DFT results

PBE run on LiBiTi2O6 in R3, no. 146, (0001) plane strained biaxially by -2% (remark: doubtful) finished: electron effective mass = 1.71 m_e
MACE-MPA-0 (machine-learned potential) run on Pb3Zr2TiO9 in Pm, no. 6, (010) plane strained biaxially by +0.8% finished: volume = 14.8 Å³/atom
PET-MAD-S 1.6 (machine-learned potential) run on GeSb2Te4 in I-4m2, no. 119 finished: volume = 31.8 Å³/atom
rev-vdW-DF2 run on Re4Te7S in Cm finished: volume = 24.1 Å³/atom
PBE run on Bi2TiCrO8 in I-4, no. 82 (remark: doubtful) finished: volume = 13.2 Å³/atom
r2SCAN+D3(BJ) run on VReSTe3 in P3m1, no. 156 finished: lattice constant a = 3.489 Å, lattice constant c = 12.95 Å, density = 7.930 g/cm³, mean distance to the nearest neighbour = 2.580 Å, shortest distance from V to its first shell of neighbours = 2.375 Å, longest distance from V to its first shell of neighbours = 2.375 Å
PBE run on Ge2SnN4 in Pm, no. 6 finished: calculated smallest direct gap = 1.131 eV
r²SCAN run on D023 HfAl3 finished: density of states within about 0.2 eV of the Fermi level = 0.272 states/eV per atom
SevenNet-0 (machine-learned potential) run on HfZrS4 in P-4m2, no. 115 finished: volume = 20.6 Å³/atom
PBEsol run on ZrTiO4 in I-4m2, +2% biaxial strain in the (001) plane, other dimensions held finished: energy relative to the unstrained cell = 13.09 meV/atom, mean in-plane stress, positive in tension = 8.227 GPa
PBE run on CuSn3O4 in P4mm, no. 99 finished: density of states within about 0.2 eV of the Fermi level = 0.205 states/eV per atom
PBE run on AgAlB4C4 in P2/m finished: lattice constant a = 4.716 Å, lattice constant b = 2.767 Å, lattice constant c = 7.647 Å, density = 3.884 g/cm³, mean distance to the nearest neighbour = 1.686 Å, β of the conventional cell = 104.4 °
PBEsol run on YBi in Fm-3m, no. 225, keeping the YSb lattice finished: density of states within about 0.2 eV of the Fermi level = 0.152 states/eV per atom, mean Fermi velocity = 7.907 10⁵ m/s
PBE run on AgAsO3 in R3m, no. 160 (remark: doubtful: it relaxed to a cell whose proportions differ from the given one's by over 8%; without LO-TO splitting) finished: highest zone-center phonon = 828 cm-1
PBE0 run on CdHgSe2 in P-4m2, -4.5% biaxial strain in the (001) plane, other dimensions held finished: calculated smallest direct gap = 1.056 eV
r2SCANh run on BaSrTi2O6 in I4mm, no. 107 finished: calculated smallest direct gap = 3.077 eV [measured: BaSrTi2O6 (alloy, Pm-3m): smallest direct gap = 3.96 eV (film, optical transmittance)]
PBEsol run on MnZn2S3 in I-4m2, no. 119 finished: calculated band gap = 1.73 eV
PET-OMat-S (machine-learned potential) run on Rb4WS4 in P-43m finished: formation energy = -0.81 eV/atom
PBEsol run on GaAlN2 in P3m1, +2% uniaxial strain along [0001] finished: electron effective mass = 0.23 m_e
vdW-DF run on BaNiF4 in Cmc21, -1.5% uniaxial strain along [100] finished: largest spin moment on one atom = 1.706 μB [measured: unstrained BaNiF4 (orthorhombic, Cmc21): ordered moment = 1.96 μB (for Ni, 4.2 K)]
PBEsol run on Pb2ZrRuO6 in Amm2, no. 38 finished: volume = 13.3 Å³/atom
PBE run on ZnSnBr6, sheet (remark: doubtful) finished: hole mass (harmonic mean over directions) = 3.190 m_e
PBEsol run on In2GaN3 in P3m1, no. 156, (0001) plane strained biaxially by -4.5% finished: energy relative to the unstrained cell = 53.91 meV/atom, mean in-plane stress, positive in tension = -14.28 GPa
PBEsol run on TaNbN2 in P4/mmm, no. 123 (remark: doubtful) finished: density of states within about 0.2 eV of the Fermi level = 0.440 states/eV per atom, mean Fermi velocity = 8.241 10⁵ m/s